Crystal & Symmetry & System & Method & Remark & Result & measured \\
\hline
SrYGaO4 & I4mm & - & MACE-MPA-0 (machine-learned potential) & - & heat of formation -2.82 eV per atom & - \\
ordered W$_{0.125}$Mo$_{0.875}$N & No. 10 & +3% uniaxial strain along [100], other dimensions held & GGA-PBE & - & average distance from each atom to its closest neighbor 2.180 Å; min. N–1NN distance 2.160 Å; distance from N to its farthest first-shell neighbor 2.249 Å & - \\
Tl$_{2}$InBr$_{3}$ & No. 65 & - & WC & - & hole conductivity effective mass (directional harmonic mean) 0.308 m0 & - \\
BiTeBr & P63mc & - & r2SCAN+rVV10 & doubtful: it includes the strain energy of another functional's geometry & heat of formation -0.65 eV per atom & BiTeBr (P3m1): formation enthalpy -127.2 kJ/mol (298 K, from decomposition vapour pressure data) \\